Computed values

Crystal  Symmetry  System  Theory  Remark  Result  measured
Au$_{5}$Sn  R32  under uniaxial strain of +1.5% in the [0001] direction  CHGNet 0.3.0 (machine-learned potential)  -  atomic volume 19.1 Å³/atom  unstrained Au5Sn (R32): volume = 17.88 Å³/atom (diffraction)
CeScSi  I4/mmm  -  HSE06  -  density of electronic states g(E) within roughly 0.2 eV on either side of the Fermi level 0.319 states/eV per atom; spin polarisation near the Fermi level 59.71 %; maximum local spin moment 1.242 Bohr magnetons  CeScSi (P-1): ordered moment = 1.51 μB (for Ce, 1.5 K, neutron powder diffraction)
η-AuSn$_{4}$  Ccce  biaxially strained by -0.8% in the (010) plane  r2SCAN  -  lowest q = 0 optical phonon frequency ν$_{opt}$ (minus sign if imaginary) 34.20 1/cm  -
CdHg$_{3}$SeTe$_{3}$  Amm2  -  PBEsol  without LO-TO splitting  highest-frequency Γ mode without LO–TO splitting 158 1/cm  -
Cu$_{2}$GaScS$_{4}$  I$\bar{4}$2m  using the Cu$_{2}$GaAlS$_{4}$ cell parameters  r2SCAN  -  theoretical energy gap 1.36 eV  -
Hf$_{2}$N  R$\bar{3}$m  -  BLYP  -  ΔH$_{f}$ -1.24 eV atom⁻¹  -
AcAg2BS4  I222  -2.4% uniaxial strain along [100]  HSE06  without LO-TO splitting  highest-frequency Γ mode without LO–TO splitting 657 1/cm  -
InGaPSb  Cc  -  r2SCAN  -  theoretical energy gap 0.70 eV  -